| crystal | space group | system | functional | remark | result | experimental value |
|---|---|---|---|---|---|---|
| Sr2Ag2SeTeF2 | Cm | - | SevenNet-0 (machine-learned potential) | - | bulk modulus 48 GPa | - |
| FeSi2 | Cmce | +3% biaxial strain in the (100) plane | PBEsol0 | - | volume 12.4 Å³/atom | unstrained FeSi2 (Cmce): volume = 12.54 Å³/atom (diffraction) |
| LiNiMg$_2$ | Fm$\bar{3}$m, no. 225 | - | GGA-PBEsol | - | formation energy -0.09 eV/atom | - |
| Cd3MnTe4 | R3m | - | r²SCAN | - | mean electron effective mass 0.09 m_e | - |
| CuInTe2 | I-42d | -1.5% uniaxial strain along [001] | r²SCAN0 | - | computed smallest direct gap 1.852 eV | unstrained CuInTe2 (chalcopyrite, I-42d): band gap = 0.96 eV (300 K) |
| WGe2 | P6222 | - | SevenNet-0 (machine-learned potential) | - | volume 15.4 Å³/atom | - |
| NiMnSb$_2$ | P$\bar{3}$m1, no. 164 | - | PET-OMat-S (machine-learned potential) | not the ground state | volume 18.8 Å³/atom | - |
| Al$_3$Mo$_2$ | I4/mmm, no. 139 | - | r²SCAN | - | volume 15.3 Å³/atom | - |
| Sb2AsS2 | C2/m | +4.5% biaxial strain in the (100) plane, other dimensions held | r²SCAN | - | computed band gap 0.71 eV | - |
| Ir$_3$Mo | P6$_3$/mmc, no. 194 | +3% [1$\bar{1}$00] uniaxial strain | GGA-PBEsol | - | volume 14.5 Å³/atom | unstrained Ir3Mo (P63/mmc): volume = 14.29 Å³/atom (diffraction) |
| AuSc$_2$Mg$_2$ | I4/mmm, no. 139 | - | PET-OMat-S (machine-learned potential) | without LO-TO splitting | highest zone-center phonon frequency 245 cm-1 | - |
| SrGeF6 | Fm-3m | - | r²SCAN | - | bulk modulus 55 GPa | - |
| Sc2Hg3Sb4 | P-43m | +3.6% uniaxial strain along [110] | vdW-DF2 | - | mean electron effective mass 0.18 m_e | - |
| LuGe | Cmcm, no. 63 | - | LDA | - | density of states within about 0.2 eV of the Fermi level 0.431 states/eV per atom; mean Fermi velocity 5.231 10⁵ m/s | - |
| Ir$_3$MoTa$_4$ | I4/mmm, no. 139 | - | PET-OMat-S (machine-learned potential) | - | lowest optical phonon at the zone centre (negative if imaginary) -86.21 cm⁻¹ | - |
| Sn5S2Se2Te | R3m | +1.6% biaxial strain in the (10-10) plane | GW (G0W0 from r²SCAN) | - | computed smallest direct gap 0.270 eV | - |
| Pd$_2$Co$_2$Hf$_3$Si$_5$ | Pmm2, no. 25 | - | MACE-MPA-0 (machine-learned potential) | - | formation energy -0.61 eV/atom | - |
| PdLi8 | I4/mmm | - | PET-OMat-S (machine-learned potential) | - | volume 17.4 Å³/atom | - |
| Cu4Pb2SSeTe4 | Cm | - | PET-OMAD-S (machine-learned potential) | - | volume 26.9 Å³/atom | - |
| Cd$_4$MgSSe$_4$ | R3m, no. 160 | - | PET-OMat-S (machine-learned potential) | - | volume 28.5 Å³/atom | - |
| Ta$_2$Zr$_3$Hf$_3$N$_2$ | Fmmm, no. 69 | - | GGA-PBEsol | - | formation energy -0.73 eV/atom | - |
| Pb2NbO4 | I4/mmm | - | HSEsol | - | computed band gap 0.00 eV | - |
| TiVSi$_4$ | F222, no. 22 | (001)-plane biaxial strain: +3% | HSE | - | computed band gap 0.00 eV | - |
| Sn$_2$Pd$_7$InAu$_2$ | Cm, no. 8 | - | HSE | doubtful: it includes the strain energy of another functional's geometry | formation energy -0.48 eV/atom | - |